Simulation summary

We ran PBE+D3 on ZrSnS3 in Pnma (remark: without LO-TO splitting) and found that its top optical phonon is 334 cm⁻¹. In experiments on ZrSnS3 (Pnma), the highest zone-centre phonon is 331.5 cm⁻¹ (single crystal, 5 K, Raman).
We ran RPBE on CsSmCdSe₃ in Cmcm, #63 and found that its lattice constant a is 4.434 Å, its lattice constant b is 16.930 Å and its lattice constant c is 11.553 Å. Experimentally, it has a = 4.3, b = 15.779, c = 11.201 Å (153 K, diffraction, on the paper's own axes).
When chalcopyrite AgFeSe2 in I-42d is calculated with HSE06, the calculated band gap is 1.71 eV. As measured, it has a band gap of 0.23 eV (chalcopyrite).
We ran BEEF-vdW on CsSCN in Pnma and found that its elastic constant C33 is 20.0 GPa, its elastic constant C44 is 1.8 GPa and its elastic constant C66 is 2.7 GPa.
When Cd12Ge17B8O58 in P-4 (on the r2SCAN structure) is calculated with G0W0 and the Bethe-Salpeter equation, for the lowest exciton, which may be dark or indirect (remark: estimated for the indirect exciton, with the direct one at 4.38 eV), the calculated optical gap is 4.20 eV. As measured, Cd12Ge17B8O58 (phase not stated) has a band gap of 4.27 eV (powder).
When Rb₄Ge(P₂Se₆)₂ in Pca2₁, #29 (geometry optimized at the r²SCAN+rVV10 level) is calculated with HSE06 with spin-orbit coupling, the calculated least direct gap is 2.20 eV.
When Ba₂ZnV₂O₈ in P2₁/c, #14 is calculated with r2SCAN0, the volume is 15.0 Å³ per atom. As measured, it has a volume of 15.12 Å³/atom (diffraction).
When Cu₂NiSn in Fm3̄m, #225 is calculated with HSEsol, the volume is 13.2 Å³ per atom. Experimentally, Cu2NiSn (Fm-3m) has a volume of 13.26 Å³/atom (diffraction).
We ran r2SCAN on hexagonal InGaO₃ and found that its lattice constant a is 3.324 Å and its lattice constant c is 12.059 Å. In experiments on InGaO3 (P63/mmc), a = 3.31, c = 12.039 Å (database record of J. Inorg. Nucl. Chem. 30).
We ran optB88-vdW on CsCuZrS3 in Cmcm and found that its energy of formation is -1.43 eV per atom.
When wolframite-type MgWO4 in P2/c is calculated with AM05, the bulk modulus is 137 GPa. In the lab, MgWO4 (P2/c) shows a bulk modulus of 160 GPa (wolframite, powder, high-pressure x-ray diffraction).
We ran PBE+D3 on fluorite-type plumbous fluoride and found that its elastic constant C33 is 105 GPa, its elastic constant C44 is 20.9 GPa and its elastic constant C66 is 20.9 GPa. When it is measured, the C44 is 24.54 GPa (cubic, single crystal, 300 K).
When hcp rhenium in P6₃/mmc, #194 is calculated with HSE06+D3, the bulk modulus is 432 GPa. Experiment gives it a bulk modulus of 364.6 GPa (hcp, 298 K).
We ran HSE06+D3 on dinickel orthosilicate in Fd3̄m, #227 (remark: D3 may have made this false) and found that its volume is 9.2 Å³ per atom. Experiment gives it a volume of 9.30 Å³/atom (296 K, diffraction).
When gamma'-molybdenum monocarbide in P6₃/mmc, #194 is calculated with PBE0, the lattice constant a is 3.000 Å and the lattice constant c is 10.491 Å. Measurements on MoC (P63/mmc) find a = 2.932, c = 10.97 Å (γ', TiAs type, 298 K).
When vacancy-ordered double perovskite rubidium hexabromostannate(IV) in Fm3̄m, #225 is calculated with BEEF-vdW, the lattice constant a is 11.089 Å. As measured, Rb2SnBr6 (Fm-3m) has a = 10.577 Å (single crystal, 101 K, single-crystal X-ray diffraction).
We ran PBE on zinc tungsten oxide in P2/c, #13 and found that its elastic constant C33 is 266 GPa, its elastic constant C44 is 53.7 GPa and its elastic constant C66 is 12.3 GPa.
We ran RPBE on tetragonal triuranium silicide and found that its lattice constant a is 6.045 Å and its lattice constant c is 8.566 Å. Measurements on it find a = 6.029, c = 8.687 Å (D0c type).
We ran CAM-B3LYP on Cs3Sb2I9 in P-3m1 (on the r2SCAN+rVV10 structure) and found that its calculated least direct gap is 4.08 eV.
When rocksalt zirconium(III) nitride in Fm3̄m, #225 is calculated with r2SCAN0, the elastic constant C33 is 592 GPa, the elastic constant C44 is 135 GPa and the elastic constant C66 is 135 GPa. Experiment gives it a C44 of 138 GPa (295 K, neutron scattering).
When Ru₂MnGe in Fm3̄m, #225 is calculated with r2SCAN0, the energy of formation is -0.46 eV per atom.
We ran LDA on L12 Cu3Au in Pm-3m and found that its lattice constant a is 3.671 Å. Experiment gives it a = 3.75 Å (L1_2).
We ran HSEsol on CaSi₂B₂O₈ in Pnma, #62 and found that its lattice constant a is 7.998 Å, its lattice constant b is 7.687 Å and its lattice constant c is 8.718 Å. Measurements on CaSi2B2O8 (Pnma) find a = 8.047 Å (powder, 298 K, Guinier-Hagg XRD with Si standard, on the paper's own axes).
We ran r2SCANh on tetragonal CsAuI3 perovskite in I4/mmm and found that its calculated band gap is 1.25 eV. In experiments on it, the band gap is 1.06 eV (powder, optical absorption edge).
We ran r2SCAN0 on aluminate sodalite Ca₄Al₆WO₁₆ in I4̄3m, #217 and found that its calculated band gap is 6.55 eV.
We ran r2SCAN+rVV10 on iridium(IV) selenide in Pnma, #62 and found that its calculated band gap is 0.25 eV. When it is measured, the optical gap is 1.0 eV (orthorhombic, polycrystal, p-type, approximate value).
We ran r2SCAN0 on AgVO₂(IO₃)₂ in Pccn, #56 and found that its calculated band gap is 4.00 eV.
When titanium aluminium carbide 312 MAX phase is calculated with r2SCAN (remark: without LO-TO splitting), the top optical phonon is 673 cm⁻¹. In the lab, it shows a highest zone-centre phonon of 663.2 cm⁻¹ (Raman scattering).
When SnGeS3 in P21/c is calculated with HSE06+D3, the volume is 23.2 Å³ per atom. In the lab, it shows a volume of 24.47 Å³/atom (diffraction).
We ran B3LYP on C40 tantalum disilicide and found that its energy of formation is -0.22 eV per atom. In experiments on it, the formation enthalpy is -117 kJ/mol (298 K).
When enargite-type copper(I) tetrathiophosphate is calculated with SCAN, the volume is 17.0 Å³ per atom. In the lab, it shows a volume of 17.52 Å³/atom (diffraction).
When titanium dodecaberyllide in I4/mmm, #139 is calculated with PBE+D3, the net moment is 0.00 μB per atom.